Calculated properties

Experimentally, Ag2V4O11 (C2/m) has a band gap of 2.1 eV (nanostructure, UV-vis absorption). According to HSE06, ε-Ag2V4O11 (space group C2/m) has a theoretical band gap of 2.35 eV.